Computed values

ZrTa3C4 (Cmmm, no. 65) by r2SCAN meta-GGA -> ΔH_f -0.79 eV per atom
La3Ni2Sn3 (Cmcm, no. 63) by DFT (PBEsol) -> ΔH_f -0.67 eV per atom
GaS (R-3m, no. 166) by rev-vdW-DF2 -> ΔH_f -0.68 eV per atom; vs experimental value: GaS (P63/mmc): formation enthalpy = -1.006 eV/atom (298 K)
TiIrBe2 (Fm-3m) by r2SCAN meta-GGA -> ΔH_f -0.60 eV per atom
La5Ir19P12 (P-62m, no. 189) by r2SCAN meta-GGA -> ΔH_f -0.85 eV per atom
LiCa2Cu2 (Cmmm) by r²SCAN+rVV10 -> ΔH_f -0.04 eV per atom
orthorhombic perovskite SrPbO3 by r2SCAN meta-GGA -> ΔH_f -1.93 eV per atom; vs experimental value: formation enthalpy = -949.4 kJ/mol (powder, 298.15 K, isoperibol solution calorimetry in 6M HCl)
Sc17TiMo3O36 (P1, no. 1) by r2SCAN meta-GGA -> ΔH_f -3.47 eV per atom
MgTe2 (P-3m1) by vdW-DF3-opt2 -> ΔH_f -0.33 eV per atom
SiTeS (I212121) by r²SCAN+rVV10 -> ΔH_f -0.37 eV per atom
PdCu2 (I4/mmm) by r2SCAN meta-GGA -> ΔH_f -0.10 eV per atom
NbS (P-6m2, no. 187) by DFT (PBEsol) -> ΔH_f -1.09 eV per atom
orthorhombic-I ZrO2 by r²SCAN0 -> ΔH_f -3.82 eV per atom; vs experimental value: ZrO2 (phase not stated): formation enthalpy = -1100.8 kJ/mol (298 K)
Y12Cu5Sb (Immm, no. 71) by DFT (PBEsol) -> ΔH_f -0.26 eV per atom
Ac4Ir2Cl (R-3m, no. 166) by r²SCAN+D4 -> ΔH_f -1.10 eV per atom
AcAu (Cmcm), no spin by r2SCAN meta-GGA -> ΔH_f -0.90 eV per atom
La3ZrSb5 (P63/mcm) by r²SCAN+rVV10 -> ΔH_f -1.25 eV per atom
HfZrN2 (R-3m, no. 166) by r²SCAN+rVV10 -> ΔH_f -2.01 eV per atom
In3Al8Sb13 (P1), no spin by HSEsol -> ΔH_f -0.16 eV per atom
La2MgGeO6 (R-3, no. 148) by r2SCAN meta-GGA -> ΔH_f -3.13 eV per atom
La11Ni4Ag9 (Cmmm) by r²SCAN+rVV10 -> ΔH_f -0.26 eV per atom
SrCd2 (Imma, no. 74) by r2SCAN meta-GGA -> ΔH_f -0.38 eV per atom
HfCoAs (Pnma) by DFT (PBEsol) -> ΔH_f -0.89 eV per atom
LiAu2Si (Pnma, no. 62) by r2SCAN meta-GGA -> ΔH_f -0.32 eV per atom